Formula, Symmetry, System, Theory, Remark, Result, observed
Ga8N5P3, "P3m1, No. 156", -, GGA-PBEsol, -, average DOS within approximately ±0.4 eV of the Fermi level 0.270 states/eV per atom, -
NiAuSn6Bi2, C2, -, GGA-PBE, -, average DOS within approximately ±0.2 eV of the Fermi level 0.466 states/eV per atom, -
VSeTe, -, "freestanding sheet, +2% uniaxial strain along the shortest lattice vector", r2SCAN+rVV10, -, CBM effective mass 0.80 m0, -
HfAg5Sn2, "Pmm2, No. 25", -, r²SCAN, -, average DOS within approximately ±0.2 eV of the Fermi level 0.378 states/eV per atom, -
Mg3ZnS4, "R-3m, No. 166", pressure: 6 GPa, GGA-PBEsol, -, cell length a 3.560 Å; lattice parameter c 34.83 Å; calculated density 3.474 g/cc; average nearest-neighbor distance 2.508 Å; minimum pair distance r_min around Zn sites 2.479 Å, -
Pb3SnO4, "I4mm, No. 107", -, r²SCAN, -, calculated band gap 1.1 eV, -
ScAlN2, "P3m1, No. 156", -, GGA-PBE, -, calculated density 3.298 g/cc; average nearest-neighbor distance 1.953 Å; cell length a 3.340 Å; lattice parameter c 5.210 Å; mean bond length between the Sc site and its 4 nearest neighbours 2.068 Å, -
PbSe, "Fm-3m, No. 225", at the lattice parameters of PbS, PET-OMAD-S (machine-learned potential), -, polycrystalline shear modulus in the Voigt-Reuss-Hill approximation 25.29 GPa; aggregate Young's modulus Y (VRH) 68.39 GPa; elastic stiffness constant C11 197.3 GPa; elastic stiffness constant C12 16.80 GPa; elastic stiffness constant C44 6.61 GPa; ν (Hill average) 0.352, "unstrained PbSe (Fm-3m): shear modulus 25.3 GPa (300 K, from measured sound speeds, ultrasonic pulse-echo), Young's modulus 64.8 GPa, C44 15.91 GPa (298 K), Poisson's ratio 0.29 (300 K, ultrasonic pulse-echo); unstrained PbSe (cubic, Fm-3m): C12 19 GPa; unstrained PbSe (rock salt, Fm-3m): C11 123.7 GPa (298 K)"
NaLaHf2O6, P4/mmm, -, TPSS, -, calculated minimum direct band gap 3.874 eV, -
TlCuO, P4322, -, GGA-PBE, -, calculated minimum direct band gap 0.536 eV, -
MgZn2Te3, P3m1, -, revPBE, doubtful: it includes the strain energy of another functional's geometry, formation enthalpy -0.6 eV atom⁻¹, -
LiMgPtSn, "F-43m, No. 216", -, GGA-PBEsol, -, atomic volume 16 Å^3/atom, volume 16.36 Å³/atom (diffraction)
TaMoC2, "C2/m, No. 12", at the lattice parameters of TaNbC2, GGA-PBE, doubtful, average DOS within approximately ±0.4 eV of the Fermi level 0.451 states/eV per atom, -
Ga4AlAs5, "Cm, No. 8", [010] axis strained uniaxially by +2%, PBE0@PBE, -, calculated band gap 1.5 eV, "Al0.2Ga0.8As (alloy, F-43m): band gap 1.7 eV (film, host layers of quantum well solar cell)"
W2S3Se, -, "freestanding sheet, ε = +1.5% along the shortest lattice translation, zero transverse strain", r²SCAN, doubtful, ionization potential 5.5 eV, -
SmSI-type HfNCl, -, +2.4% (0001) biaxial strain, PBE+D3(BJ), -, cell length a 3.660 Å; lattice parameter c 27.18 Å; calculated density 7.205 g/cc; average nearest-neighbor distance 2.336 Å; distance from hafnium to the closest atom in its first coordination shell 2.126 Å; longest Hf bond length in the first coordination shell 2.154 Å, "unstrained HfNCl (R-3m): a = 3.577, c = 27.711 Å (single crystal, single-crystal X-ray diffraction)"
PtPbSi, "F-43m, No. 216", -, r²SCAN, -, average DOS within approximately ±0.2 eV of the Fermi level 0.375 states/eV per atom; ⟨v_F⟩ 8.654 10⁵ m/s, -
PbHgSSe, "P4/mmm, No. 123", -, LDA, -, average DOS within approximately ±0.2 eV of the Fermi level 0.271 states/eV per atom; ⟨v_F⟩ 6.568 10⁵ m/s, -
La2FeScO6, "R-3, No. 148", -, PET-OMat-S (machine-learned potential), -, atomic volume 13 Å^3/atom, -
PtIn2, "Fm-3m, No. 225", -, GGA-PBE, -, average DOS within approximately ±0.2 eV of the Fermi level 0.396 states/eV per atom; ⟨v_F⟩ 10.98 10⁵ m/s; polycrystalline shear modulus in the Voigt-Reuss-Hill approximation 27.84 GPa; aggregate Young's modulus Y (VRH) 75.91 GPa; elastic stiffness constant C11 126.6 GPa; elastic stiffness constant C12 75.37 GPa, -
PtNiSi2, "Pmn21, No. 31", -, GGA-PBEsol, -, average DOS within approximately ±0.2 eV of the Fermi level 0.273 states/eV per atom, -
CdTiO2S, "P4/mmm, No. 123", -, MACE-MPA-0 (machine-learned potential), -, lowest optical-branch frequency at the BZ center (negative for an imaginary mode) -175.5 1/cm, -
Ga4Al2Sb2PN3, "Pm, No. 6", [001] axis strained uniaxially by +2.4%, MACE-MPA-0 (machine-learned potential), -, atomic volume 20 Å^3/atom, -
InAlTe2, "R-3m, No. 166", -, PET-MAD-S 1.6 (machine-learned potential), -, K_0 40 GPa, -
Ga3Al2N5, "I-4m2, No. 119", [100] axis strained uniaxially by -1%, GGA-PBE, -, "energy relative to the unstrained structure 1.159 meV/atom; σ (uniaxial, tension positive) -2.889 GPa", -
Ba2ZrPbO6, "P4/mmm, No. 123", +1.2% (001) biaxial strain, SevenNet-l3i5 (machine-learned potential), -, "energy relative to the unstrained structure 3.722 meV/atom; average in-plane normal stress (+ tensile, − compressive) 3.050 GPa", -
Cs2PbSnBr6, P4/mmm, -2.4% biaxial strain in the (110) plane, GGA-PBE, -, cell length a 5.958 Å; lattice parameter c 11.63 Å; calculated density 4.312 g/cc; average nearest-neighbor distance 3.171 Å; distance from cesium to the closest atom in its first coordination shell 4.114 Å; longest Cs bond length in the first coordination shell 4.310 Å, -
NaBiO2, "P4mm, No. 99", pressure: 5 GPa, GGA-PBE, -, atomic volume 14 Å^3/atom, NaBiO2 (C2/c) at ambient pressure: volume 15.60 Å³/atom (diffraction)
LiFeSb, "P4/nmm, No. 129", -, SevenNet-0 (machine-learned potential), -, K_0 66 GPa, -
GaAlAs2, "Cm, No. 8", [100] axis strained uniaxially by -0.8%, GFN1-xTB (tight binding), -, atomic volume 23 Å^3/atom, -
wurtzite InN, P63mc, -1% biaxial strain in the (11-20) plane, GGA-PBEsol, -, strain component in the direction normal to (11-20) 0.947 %, -
HfCrNbN3, I4mm, -, GGA-PBE, -, formation enthalpy -1.1 eV atom⁻¹, -